## Sr2SiGeH12 [R-3m], +2.4% biaxial strain in the (0001) plane, other dimensions held
GLLB-SC results
hole effective mass (harmonic mean over directions): 1.075 m_0

## Ti4Ir2Co4NiPtAl4 [I-42m], +2% uniaxial strain along [001]
PBEsol results
volume: 13 Å^3/atom

## potassium hexafluoroantimonate [Fm-3m, cubic], uniaxial strain ε = +1.5% along [001]
PBEsol results
volume: 23 Å^3/atom

## Mn3Sn [Pm-3m, cubic]
PBEsol results
remark: not the ground state
E_f: 0.2 eV per atom

## Sr5O4Se [C2/m, monoclinic]
HSE06 results
E_f: -2.6 eV per atom

## LaCrCl2F4 [I4/mmm, tetragonal], ferromagnetic
r2SCAN-L results
total magnetic moment per atom: 0.4 μB per atom

## Cu3IrCd8 [Pm-3m]
HSE06 results
calculated bandgap energy: 0.0 eV

## tellurite (tellurium dioxide), at 8 GPa
DD-r2SCANH results
calculated bandgap energy: 3.6 eV
measured: TeO2 (Pbca) at ambient pressure: optical gap = 3.7 eV (optical absorption)

## Ba3Nb2TiO9 [P-3m1]
MACE-MPA-0 (machine-learned potential) results
G_VRH: 80.00 GPa
VRH Young's modulus: 204.3 GPa
C11: 257.8 GPa
C12: 98.57 GPa
C13: 101.6 GPa
C33: 253.2 GPa

## Ba2CoAuN [P4/mmm]
PBEsol results
bulk modulus B0: 69 GPa

## PuGe2 [C2/c], +2.25% uniaxial strain along [001], other dimensions held
MACE-MPA-0 (machine-learned potential) results
strain energy per atom: 3.485 meV/atom
uniaxial tensile stress (negative in compression): 2.073 GPa

## LaCu2O4 [I4_1/a, tetragonal]
MACE-MPA-0 (machine-learned potential) results
remark: without LO-TO splitting
highest-frequency Γ mode without LO–TO splitting: 561 cm-1